compound & symmetry & case & theory & result & experiment \\
\hline
zinc-blende boron monophosphide & F-43m & - & DFT-PBEsol & lattice parameter along the a axis 4.521 Å; theoretical density 3.003 g/cm^3; average nearest-neighbor distance ⟨dNN⟩ 1.958 Å & a = 4.538 Å (zinc blende, single crystal, 100 K, single-crystal XRD), density 2.97 g/cm³ (sphalerite, theoretical (X-ray) density) \\
Ti2AlN (titanium aluminum nitride) & P63/mmc & 15 GPa & DFT-PBEsol & lattice parameter along the a axis 2.890 Å; unit cell dimension c 13.19 Å; theoretical density 4.762 g/cm^3; average nearest-neighbor distance ⟨dNN⟩ 2.199 Å; shortest Ti–X distance (X in the first shell) 2.025 Å; first-shell Ti bond distance (max.) 2.025 Å & Ti2AlN (H phase, P63/mmc) at ambient pressure: a = 2.989, c = 13.614 Å (298 K); Ti2AlN (hexagonal H phase, P63/mmc) at ambient pressure: density 4.3 g/cm³ (calculated from lattice parameters) \\
layered lithium cobalt dioxide & R-3m & - & DFT-PBEsol & lattice parameter along the a axis 2.815 Å; unit cell dimension c 13.80 Å; theoretical density 5.148 g/cm^3; average nearest-neighbor distance ⟨dNN⟩ 1.951 Å & a = 2.816, c = 14.08 Å (powder X-ray diffraction), density 5.05 g/cm³ (layered rhombohedral) \\
W2RuAl5 & P4/mmm & - & DFT-r2SCAN & lattice parameter along the a axis 3.797 Å; unit cell dimension c 8.200 Å; theoretical density 8.479 g/cm^3; average nearest-neighbor distance ⟨dNN⟩ 2.685 Å & - \\
Ruddlesden-Popper caesium tetrachlorocadmate & - & - & DFT-r2SCAN & lattice parameter along the a axis 5.288 Å; unit cell dimension c 17.00 Å; theoretical density 3.634 g/cm^3; average nearest-neighbor distance ⟨dNN⟩ 2.869 Å & a = 5.26, c = 16.88 Å (diffraction) \\
dibarium nitride & R-3m & 2 GPa & DFT-r2SCAN & lattice parameter along the a axis 3.918 Å; unit cell dimension c 22.10 Å; theoretical density 4.895 g/cm^3; average nearest-neighbor distance ⟨dNN⟩ 2.709 Å; shortest N–X distance (X in the first shell) 2.709 Å; first-shell N bond distance (max.) 2.709 Å & Ba2N (R-3m) at ambient pressure: a = 4.029, c = 22.425 Å (293 K, diffraction) \\
D022 NbAl3 & I4/mmm & +1% uniaxial strain along [110] & DFT-PBEsol & lattice parameter along the a axis 3.841 Å; unit cell dimension c 8.555 Å; theoretical density 4.575 g/cm^3; average nearest-neighbor distance ⟨dNN⟩ 2.701 Å; shortest Al–X distance (X in the first shell) 2.701 Å; first-shell Al bond distance (max.) 2.874 Å & unstrained NbAl3 (D0_22, I4/mmm): a = 3.842, c = 8.604 Å (polycrystal, about 0.6 at.% Ni dissolved, X-ray diffraction); unstrained NbAl3 (DO22, I4/mmm): density 4.5 g/cm³ (approximate) \\
W5Mo3 & R32 & - & DFT-PBEsol & lattice parameter along the a axis 7.100 Å; unit cell dimension c 8.692 Å; theoretical density 15.85 g/cm^3; average nearest-neighbor distance ⟨dNN⟩ 2.583 Å & - \\
Ta2Si & I4/mcm & +2% biaxial strain in the (110) plane & DFT-PBEsol & lattice parameter along the a axis 6.157 Å; unit cell dimension c 5.140 Å; theoretical density 13.30 g/cm^3; average nearest-neighbor distance ⟨dNN⟩ 2.615 Å; shortest Ta–X distance (X in the first shell) 2.615 Å; first-shell Ta bond distance (max.) 3.311 Å & unstrained Ta2Si (C16, I4/mcm): density 13.5 g/cm³; unstrained Ta2Si (tetragonal, I4/mcm): a = 6.157 Å \\
rock-salt sodium bromide & Fm-3m & (111) biaxial strain, ε = +2% & DFT-r2SCAN & lattice parameter along the a axis 5.980 Å; theoretical density 3.199 g/cm^3; average nearest-neighbor distance ⟨dNN⟩ 2.990 Å; shortest Na–X distance (X in the first shell) 2.990 Å; first-shell Na bond distance (max.) 2.990 Å; εzz (z normal to the (111) plane) -1.617 % & unstrained NaBr (Fm-3m): density 3.2 g/cm³ (single crystal, 293 K); unstrained NaBr (NaCl structure, Fm-3m): a = 5.977 Å (299 K) \\
rutile-type ruthenia & - & 6 GPa & DFT-PBEsol & lattice parameter along the a axis 4.428 Å; unit cell dimension c 3.081 Å; theoretical density 7.315 g/cm^3; average nearest-neighbor distance ⟨dNN⟩ 1.917 Å; shortest O–X distance (X in the first shell) 1.917 Å; first-shell O bond distance (max.) 1.961 Å & RuO2 (rutile, P42/mnm) at ambient pressure: density 7.2 g/cm³ (directly measured density); RuO2 (tetragonal, P42/mnm) at ambient pressure: a = 4.51, c = 3.11 Å \\
Ag & Fm-3m & at 9 GPa & DFT-PBEsol & lattice parameter along the a axis 3.970 Å; theoretical density 11.45 g/cm^3; average nearest-neighbor distance ⟨dNN⟩ 2.807 Å; shortest Ag–X distance (X in the first shell) 2.807 Å; first-shell Ag bond distance (max.) 2.807 Å; dilatation ΔV/V -6.118 % & Ag (cubic, Fm-3m) at ambient pressure: density 10.49 g/cm³; Ag (fcc, Fm-3m) at ambient pressure: a = 4.085 Å \\